{"formula": "monoclinic Ba2YNpO6", "sg": "C2/m, #12", "xc": "r2SCAN", "cell volume per atom [Å^3/atom]": 16}
{"formula": "orthorhombic CH5NTeZn", "sg": "Pbca, #61", "xc": "r2SCAN+rVV10", "cell volume per atom [Å^3/atom]": 12, "measured": "volume = 13.10 Å³/atom (293 K, diffraction)"}
{"formula": "hexagonal LaCo3Zn2", "sg": "P6/mmm, #191", "xc": "r2SCAN", "cell volume per atom [Å^3/atom]": 16}
{"formula": "Ta2Co2GaSb", "sg": "I-42d", "xc": "r2SCAN", "cell volume per atom [Å^3/atom]": 16}
{"formula": "rhombohedral Na2AgBiBr6", "sg": "R3, #146", "xc": "r2SCAN+rVV10", "cell volume per atom [Å^3/atom]": 30}
{"formula": "tetragonal Sc2IrAl8", "sg": "P4/mmm, #123", "xc": "r2SCAN", "cell volume per atom [Å^3/atom]": 17}
{"formula": "tetragonal Cs5AgPoO2", "sg": "P4/mmm, #123", "xc": "r2SCAN+rVV10", "cell volume per atom [Å^3/atom]": 39}
{"formula": "tetragonal strontium chromite", "sg": "P4/mmm, #123", "xc": "r2SCAN+U", "cell volume per atom [Å^3/atom]": 11}
{"formula": "cubic ScPd6Cu", "sg": "Fm-3m, #225", "xc": "r2SCAN", "cell volume per atom [Å^3/atom]": 15}
{"formula": "monoclinic C2H13B11KNO", "sg": "C2/m, #12", "xc": "r2SCAN+rVV10", "cell volume per atom [Å^3/atom]": 9, "measured": "volume = 9.93 Å³/atom (173 K, diffraction)"}
{"formula": "tetragonal Sc2HfPt2", "sg": "P4/mbm, #127", "xc": "r2SCAN", "cell volume per atom [Å^3/atom]": 20}
{"formula": "orthorhombic CaMgSnO4", "sg": "Imma, #74", "xc": "r2SCAN", "cell volume per atom [Å^3/atom]": 13}
{"formula": "monoclinic RbTl5Br6", "sg": "C2/m, #12", "xc": "r2SCAN+rVV10", "cell volume per atom [Å^3/atom]": 37}
{"formula": "rhombohedral Nb6Cu7", "sg": "R-3m, #166", "xc": "r2SCAN", "cell volume per atom [Å^3/atom]": 14}
{"formula": "rhombohedral K8HBr3Cl4", "sg": "R-3m, #166", "xc": "r2SCAN+rVV10", "cell volume per atom [Å^3/atom]": 32}
{"formula": "K2Pu2TiS6", "sg": "C2/m", "xc": "r2SCAN+rVV10", "cell volume per atom [Å^3/atom]": 26}
{"formula": "MnZn3", "sg": "P63/mmc", "xc": "r2SCAN", "cell volume per atom [Å^3/atom]": 14, "measured": "MnZn3 (Pm-3m): volume = 14.38 Å³/atom (diffraction)"}
{"formula": "Zr2Rh2BiSb", "sg": "Pm", "xc": "r2SCAN", "cell volume per atom [Å^3/atom]": 21}
{"formula": "orthorhombic CaRhZn2", "sg": "Cmcm, #63", "xc": "r2SCAN", "cell volume per atom [Å^3/atom]": 19}
{"formula": "monoclinic C20H12CuN2O4", "sg": "P21/c, #14", "xc": "r2SCAN+rVV10", "cell volume per atom [Å^3/atom]": 11}
{"formula": "tetragonal Sr2Ir3AgSb4", "sg": "P-4m2, #115", "xc": "r2SCAN", "cell volume per atom [Å^3/atom]": 23}
{"formula": "triclinic C8H16Cl6O5Re2", "sg": "P-1, #2", "xc": "r2SCAN+rVV10", "cell volume per atom [Å^3/atom]": 12}
{"formula": "SrRh2Ir", "sg": "R-3m", "xc": "r2SCAN", "cell volume per atom [Å^3/atom]": 19}
{"formula": "monoclinic Pb2ZnO2I2", "sg": "C2/m, #12", "xc": "r2SCAN+rVV10", "cell volume per atom [Å^3/atom]": 24}
{"formula": "tetragonal BiAlO3", "sg": "P4mm, #99", "xc": "r2SCAN", "cell volume per atom [Å^3/atom]": 12}
{"formula": "tetragonal Sr2MgIr3Sn4", "sg": "P-4m2, #115", "xc": "r2SCAN", "cell volume per atom [Å^3/atom]": 23}
{"formula": "trigonal InPu2Cl6", "sg": "P-31m, #162", "xc": "r2SCAN+rVV10", "cell volume per atom [Å^3/atom]": 33}
{"formula": "Cs2PdIrO4", "sg": "Amm2", "xc": "r2SCAN", "cell volume per atom [Å^3/atom]": 25}
{"formula": "V3Ni12Al", "sg": "P4/mmm", "xc": "r2SCAN", "cell volume per atom [Å^3/atom]": 11}
{"formula": "Ca2FeSbO6", "sg": "I4/m", "xc": "r2SCAN+U", "cell volume per atom [Å^3/atom]": 12}
{"formula": "orthorhombic Ca3IrCu2", "sg": "Pnma, #62", "xc": "r2SCAN", "cell volume per atom [Å^3/atom]": 24}
{"formula": "tetragonal Ca7Ni4Sn13", "sg": "P4/m, #83", "xc": "r2SCAN", "cell volume per atom [Å^3/atom]": 24, "measured": "volume = 24.01 Å³/atom (diffraction)"}